DFT results

1. Y5Te7 (C2/m): r²SCAN+rVV10 shear modulus 27 GPa, Young's modulus 69 GPa
2. ZrSiS (P4/nmm): r²SCAN shear modulus 93 GPa, Young's modulus 226 GPa
3. YFe6Ga6 (Immm): r²SCAN shear modulus 71 GPa, Young's modulus 180 GPa
4. SrScSi4N7 (P63mc): r²SCAN shear modulus 132 GPa, Young's modulus 324 GPa
5. Li5Mn6O12 (P1): r²SCAN+U shear modulus 62 GPa, Young's modulus 155 GPa
6. Bi3O3S (R-3): r²SCAN shear modulus 25 GPa, Young's modulus 59 GPa
7. LiY6Ni2 (Immm): GGA-PBEsol shear modulus 16 GPa, Young's modulus 44 GPa
8. VMo2C2 (R-3m): r²SCAN shear modulus 127 GPa, Young's modulus 332 GPa
9. NiAs-type RhTe: r²SCAN+rVV10 shear modulus 40 GPa, Young's modulus 111 GPa
10. NaTl (Fd-3m): r²SCAN shear modulus 8 GPa, Young's modulus 22 GPa
11. TlNb4O5F (P4/mmm): r²SCAN shear modulus 91 GPa, Young's modulus 231 GPa
12. Mg3Ti2O7 (Cmc21): r²SCAN shear modulus 89 GPa, Young's modulus 228 GPa
13. ZnZrN2 (Pna21): r²SCAN shear modulus 44 GPa, Young's modulus 120 GPa
14. HfTa2N (P4/nmm): r²SCAN shear modulus 84 GPa, Young's modulus 225 GPa
15. Ta2CN (P4/mmm): r²SCAN shear modulus 189 GPa, Young's modulus 481 GPa
16. SrDy2O4 (Fd-3m): r²SCAN shear modulus 41 GPa, Young's modulus 111 GPa
17. Sc4Bi2O (I4/mmm): r²SCAN shear modulus 40 GPa, Young's modulus 102 GPa
18. TaNb2Au (P42/mmc): r²SCAN shear modulus 73 GPa, Young's modulus 196 GPa
19. La2CuSi (Amm2): r²SCAN shear modulus 23 GPa, Young's modulus 61 GPa
20. hexagonal C40 TiSi2: r²SCAN shear modulus 129 GPa, Young's modulus 301 GPa [measured: TiSi2 (Fddd): shear modulus 116.9 GPa (single crystal, Hill average of Nakamura's measured elastic constants), Young's modulus 255.6 GPa (ceramic, 293 K, hot pressed, grain size 20-30 um)]
21. PdPt2Sb2 (R-3m): r²SCAN shear modulus 34 GPa, Young's modulus 93 GPa
22. Pu4C2Cl5 (Immm): r²SCAN shear modulus 26 GPa, Young's modulus 64 GPa
23. MgGeSi (Cmcm): r²SCAN shear modulus 22 GPa, Young's modulus 60 GPa
24. Ca3Au2Ge3 (Cmcm): r²SCAN shear modulus 39 GPa, Young's modulus 95 GPa